First-principles data

[r2SCAN] ordered Sc0.25In0.25Al0.5N (P3m1, trigonal), under 3 GPa pressure: εs = 10
[PBEsol] NbW2Ge3Si3 (I4mm), +1% biaxial strain in the (100) plane (remark: doubtful): strain energy Es = 2.766 meV atom⁻¹
[PBEsol] L12-ordered Fe3Pt: C12 = 173.6 GPa, C44 = 106.2 GPa, largest atomic spin magnetic moment = 2.604 Bohr magnetons, ν_VRH = 0.356, longitudinal sound velocity vl (polycrystalline) = 4.725 km/s, polycrystalline transverse sound velocity = 2.232 km/s [observed: ordered moment 2.7 μB (ordered fcc, for Fe)]
[PBEsol] Al3P2As (Imm2, orthorhombic): volume = 21 Å^3/atom
[GW (G0W0 from PBE)] ordered Sc0.5Al0.5N (P3m1, trigonal): theoretical Eg = 3.9 eV
[PBE0@PBE] palmierite-type Sr3P2O8, +2% strain along the [11-20] axis, no transverse cell relaxation: theoretical Eg = 8.1 eV
[HSE06@PBE] ordered Ge2.5Si0.5N4 (I-4, tetragonal): theoretical lowest direct bandgap = 3.793 eV
[LDA] WSTe (P-3m1, trigonal), (0001)-plane biaxial strain: -1.5%: strain energy Es = 7.168 meV atom⁻¹, half-trace of the in-plane stress tensor (compression negative) = -3.739 GPa
[PBEsol] TiPbBr6, two-dimensional (2D) nanosheet, uniaxial strain of +3.2% parallel to the shortest primitive vector: conduction band minimum below the vacuum level = 5.2 eV
[PBEsol] CoFe (Pm-3m), +2% uniaxial strain along [111] (remark: doubtful): average vF = 3.341 10⁵ m/s
[PBEsol] CuAu-ordered CuInS2 (P-4m2), -1% uniaxial strain along [100] (remark: without LO-TO splitting): highest optical phonon frequency at Γ = 305 cm-1 [observed: unstrained CuInS2 (I-42d): highest zone-centre phonon 328 cm⁻¹ (infrared spectroscopy)]
[rigid-ion Morse (force field)] α-dilithium oxide, (110)-plane biaxial strain: +2.4%: volume = 8 Å^3/atom [observed: unstrained Li2O (Fm-3m): volume 8.18 Å³/atom (diffraction)]
[r2SCAN] Ti2Hf2CN3 (Cm, monoclinic), (001)-plane biaxial strain: -0.8%: DOS within ~0.2 eV of EF = 0.342 states/eV per atom, strain energy Es = 2.631 meV atom⁻¹, half-trace of the in-plane stress tensor (compression negative) = -4.809 GPa
[rev-vdW-DF2] ordered W0.5Mo0.5SeTe (P-6m2, hexagonal), (0001)-plane biaxial strain: +1%: strain energy Es = 2.488 meV atom⁻¹, half-trace of the in-plane stress tensor (compression negative) = 1.796 GPa
[PBEsol] AlRh4Zr2Sb (R-3m, rhombohedral): E_f = -0.8 eV atom⁻¹
[PET-OMat-S (machine-learned potential)] MgPbSSe (P3m1, trigonal): frequency of the lowest Γ-point optical mode (negative values denote imaginary frequencies) = 35.60 cm-1